{"formula": "BiSbO4", "sg": "Cmmm", "xc": "PBEsol", "mean atomic volume [Å³/atom]": 14.3, "experiment": "BiSbO4 (C2/c): volume = 12.86 Å³/atom (293 K, diffraction)"}
{"formula": "orthorhombic Cs2GeClBr3", "sg": "Immm", "case": "under biaxial strain of -3% in the (001) plane", "xc": "r2SCAN", "mean atomic volume [Å³/atom]": 35.9}
{"formula": "BaSbO3", "sg": "C2/m", "xc": "vdW-DF2", "mean atomic volume [Å³/atom]": 17.0}
{"formula": "tetragonal Nb2La2SrO9", "sg": "I4/mmm", "xc": "PBEsol", "mean atomic volume [Å³/atom]": 13.7}
{"formula": "SiSn", "sg": "Cm", "case": "-1% biaxial strain in the (001) plane", "xc": "PET-OMat-S (machine-learned potential)", "mean atomic volume [Å³/atom]": 30.0}
{"formula": "SmS2", "sg": "P21/c", "xc": "PBEsol", "mean atomic volume [Å³/atom]": 20.3}
{"formula": "InLu5N6", "sg": "C2/m", "xc": "r2SCAN", "mean atomic volume [Å³/atom]": 13.2}
{"formula": "trigonal Ga3In5Te4Se4", "sg": "P3m1", "case": "under 4 GPa pressure", "xc": "r2SCAN+D3(BJ)", "mean atomic volume [Å³/atom]": 27.5}
{"formula": "rhombohedral Pb3Ba", "sg": "R-3m", "case": "under biaxial strain of -0.8% in the (0001) plane", "xc": "optB88-vdW", "mean atomic volume [Å³/atom]": 36.3}
{"formula": "tetragonal I", "sg": "I4/mmm", "xc": "HSE06+D3(BJ)", "mean atomic volume [Å³/atom]": 34.7, "experiment": "I (Cmce): volume = 41.15 Å³/atom (100 K, diffraction)"}
{"formula": "tetragonal NiMnSrAs2", "sg": "I-4m2", "xc": "LDA", "remark": "doubtful", "mean atomic volume [Å³/atom]": 17.3}
{"formula": "SrIrGe3", "sg": "I4mm", "case": "-0.75% uniaxial strain along [110]", "xc": "r2SCAN", "mean atomic volume [Å³/atom]": 20.2}